Computed values

crystal; space group; case; measured; method; remark; result
WMo2Se6; P-6m2; +3% biaxial strain in the (0001) plane, other dimensions held; -; PET-OMAD-S+D3(BJ) (machine-learned potential); -; "energy relative to the unstrained structure 25.02 meV per atom; mean in-plane normal stress in the tension-positive convention 6.509 GPa"
Ag3Ga2LaO6; C2/m; +1% axial strain in the [100] direction; -; r²SCAN; -; calculated lowest direct bandgap 1.387 eV
GaMoPt; Cmmm; -; -; SevenNet-l3i5 (machine-learned potential); without LO-TO splitting; highest-frequency Γ mode without LO–TO splitting 203 cm⁻¹
LuO4W; Cmmm; -; -; r2SCAN-L; -; calculated band gap 0.00 eV
OSeSn; P3_1; under biaxial strain of +1% in the (0001) plane; -; r²SCAN; -; V/N 25.7 Å³ per atom
rhombohedral lanthanum ferrite; R-3c; +1% axial strain in the [11-20] direction; unstrained LaFeO3 (Pnma): volume = 12.10 Å³/atom (50 K, diffraction); PBEsol; doubtful; V/N 11.2 Å³ per atom
GaRhTa; Pnma; -; -; r²SCAN; -; DOS within ~0.4 eV of EF 0.553 states/eV per atom
Ag6Cu; R-3; -; -; GFN1-xTB (tight binding); without LO-TO splitting; highest-frequency Γ mode without LO–TO splitting 159 cm⁻¹
Ag2AlMgSc4; R-3m; +2.25% axial strain in the [11-20] direction; -; OFR2; -; DOS within ~0.2 eV of EF 0.909 states/eV per atom
BaNi3O4; Cmmm; -; -; PET-OMat-S (machine-learned potential); not the ground state; lowest q = 0 optical phonon frequency ν_opt (minus sign if imaginary) 113.3 cm⁻¹
FeIr2Rh; I-4m2; -; -; PBEsol; -; lowest q = 0 optical phonon frequency ν_opt (minus sign if imaginary) 137.7 cm⁻¹
Al3Cu2NiSc2Zr; Amm2; under biaxial strain of +2.25% in the (100) plane; -; r2SCAN+rVV10; doubtful; energy relative to the unstrained structure 3.348 meV per atom
Ge3Se8Sr2; C2/m; at a pressure of 2 GPa; -; LDA; -; V/N 24.8 Å³ per atom
AsMgRb; P4/nmm; -; -; rSCAN; -; electron effective mass m* 0.16 m0
PSiTl; R3m; -; -; HSEsol; -; calculated band gap 0.50 eV
ordered TiSe1.75Te0.25; P3m1; -; -; r2SCAN+D3(BJ); -; "density 5.374 g/cm³; average nearest-neighbour interatomic distance 2.562 angstrom; length of lattice vector a 3.554 angstrom; c 24.63 angstrom; mean distance between the titanium site and the 6 closest atoms 2.573 angstrom"
Ba2SrCaSe3S; C2/m; C2/m order with 50% unlike pairs; -; SevenNet-l3i5 (machine-learned potential); -; heat of formation -2.04 eV per atom
Ni4Ga3Ge; R3; -; -; PBEsol; -; V/N 12.2 Å³ per atom
HfInRhRu; P-43m; +3% (111) biaxial strain, out-of-plane dimension fixed; -; r²SCAN; -; "energy relative to the unstrained structure 39.19 meV per atom; mean in-plane normal stress in the tension-positive convention 12.01 GPa"
AgAl2CuS2Te2; C2; P1 chemical order, 50% hetero-pairs; -; PBEsol+D3(BJ); -; electron effective mass m* 0.17 m0
CH6N3O4Re; P-1; at a pressure of 2 GPa; -; HSE06+D3(BJ); -; "calculated lowest direct bandgap 4.657 eV; median energy of optical transitions 9.617 eV"
rutile SnO2; P42/mnm; -; band gap = 3.5 eV (n-type electrode); HSE06; -; calculated lowest direct bandgap 2.840 eV
GaNb6Pd; P3; -; -; SCAN+rVV10; doubtful: it includes the strain energy of another functional's geometry; heat of formation -0.26 eV per atom
Fe3GaMg2; R-3m; -; -; SevenNet-l3i5 (machine-learned potential); -; "Hill shear modulus 41.88 GPa; E_VRH 108.5 GPa; elastic tensor component C11 146.2 GPa; elastic tensor component C12 57.93 GPa; elastic tensor component C13 56.63 GPa; elastic tensor component C33 160.4 GPa"